Within DFT (PBE), Bi substituting for Te (site 1 of 2) in Mg2STe in Cm (25% Bi) is found to have a unit-cell parameter a of 15.68 Å, a cell length b of 4.242 Å, a cell length c of 7.672 Å, an average bond length at the dopant site (4 nearest neighbors) of 2.823 Å and a ΔV/V (per-atom volumes) of 0.656 %.
AlInP2 in P-4m2 was studied in SevenNet-0 (machine-learned potential), where its incompressibility equals 71 GPa.
Within DFT (PBEsol), Ga2InN3 in I-4m2 (at a (001) biaxial strain of +2%, indices referred to the ordered structure's axes) is found to have a unit-cell parameter a of 3.348 Å and a cell length c of 13.74 Å.
Within WC, CuAu-ordered AlGaN2 is found to have an average volume per atom of 11 Å3/atom.
A neutral C vacancy (site 1 of 3) in C5HfTa4 in R-3m (40 atoms per supercell, pure elements as reference) was studied in PET-MAD-S 1.6 (machine-learned potential), where its E_f equals 1.3 eV.
A sheet of ScGeSbTe4 in R3m (2 layers) was studied in rev-vdW-DF2 (remark: doubtful), where its electron affinity equals 4.6 eV.
Within DFT (PBEsol), AlO3Y in Imma is found to have an average volume per atom of 10 Å3/atom. In the lab, AlO3Y (P63/mmc) shows a volume of 12.34 Å³/atom (diffraction).
Within DFT (PBEsol), Cl on the O site (site 4 of 4) in MoO12Re3 in P4/mmm (site fraction 1/24) (remark: doubtful: the cell isn't fully relaxed) is found to have a DOS within ~0.4 eV of E_F of 0.240 states/eV per atom.
Within vdW-DF-C09, HfN in P63/mmc is found to have a DOS within ~0.2 eV of E_F of 0.252 states/eV per atom.
Within DFT (LDA), a neutral Ga vacancy in GaInTe2 in R-3m (28-atom supercell) is found to have a DOS within ~0.4 eV of E_F of 0.354 states/eV per atom.
Within PET-OMat-S (machine-learned potential), a (010)-oriented surface of GePt2Si in P21/m (7.3 Å thick film) is found to have a surface energy of 1.2 J m-2.
A (010)-oriented surface of GeN4Si2 in P21/m (7.4 Å thick film) was studied in PBE+D3, where its electron affinity equals 4.7 eV.
C5Ta4Zr in C2/m was studied in DFT (r2SCAN), where its DOS within ~0.4 eV of E_F equals 0.275 states/eV per atom.
MoNa2O6Ti in R3 was studied in DFT (r2SCAN), where its calculated largest gap near E_F equals 2.317 eV and its calculated gap between the highest occupied and lowest unoccupied levels equals 2.317 eV.
A neutral Li vacancy in Heusler LiPd2Ge in Fm-3m (32-atom cell, from the pure elements) was studied in PET-OMat-S (machine-learned potential), where its E_f equals 1.3 eV.
A (010)-oriented surface of AlCuNi in Cm (8.2 Å thick film) was studied in AM05, where its E_vac − E_F equals 4.0 eV.